When PbGa [I-4m2] is calculated with optB86b-vdW, the calculated band gap Eg is 0.00 eV.
In the lab, CdP2 (Pna21) shows a volume of 23.07 Å³/atom (diffraction). We ran PBEsol on orthorhombic CdP₂ and found that its volume is 22.9 Å³ per atom.
When WO3 (P21/c) is measured, the band gap is 2.7 eV (n-type). When WO3 [P4/nmm] (+3% shear strain between [001] and [110]) is calculated with HSE06@PBE, the calculated band gap Eg is 2.18 eV.
We ran PBE on Heusler LuCu2In [Fm-3m] (at 15 GPa) and found that its lowest Γ-point phonon frequency excluding acoustic modes (imaginary reported as negative) is 149.7 cm⁻¹.
When CPb₃ [Pm, monoclinic] is calculated with PBEsol, the volume is 28.5 Å³ per atom.
We ran PET-MAD-S 1.6 (machine-learned potential) on Mg3F2Br4 [I4/mmm] and found that its volume is 25.4 Å³ per atom.
We ran PBEsol on L12-ordered CoNi₃ and found that its enthalpy of formation is 0.01 eV per atom.
We ran PBEsol on Ba₂FeNbO₆ [P4/mmm, tetragonal] (remark: not the ground state) and found that its lowest Γ-point phonon frequency excluding acoustic modes (imaginary reported as negative) is 97.27 cm⁻¹.
We ran MS2 on BaSrCu4O4 [I-4m2] (remark: doubtful: it includes the strain energy of another functional's geometry) and found that its enthalpy of formation is -1.39 eV per atom.
Experimentally, PbTe (Fm-3m) has a band gap of 0.32 eV (rock salt, 300 K, earlier experiment). We ran HSE06@PBE on rock-salt PbTe [Fm-3m] and found that its calculated band gap Eg is 1.14 eV.
When NaZnF3 (Pnma) is measured, the volume is 11.72 Å³/atom (293 K, diffraction). We ran r2SCAN on NaZnF₃ [Pnma, orthorhombic] and found that its volume is 11.5 Å³ per atom.
When Ge₅Si₉ [C2, monoclinic] (+1.6% biaxial strain in the (001) plane) is calculated with r2SCAN, the hole effective mass mh* harmonically averaged over directions is 0.178 m_0, the ΔE vs. the undeformed cell is 6.256 meV per atom and the direction-averaged in-plane stress σip (positive for tension) is 2.926 GPa.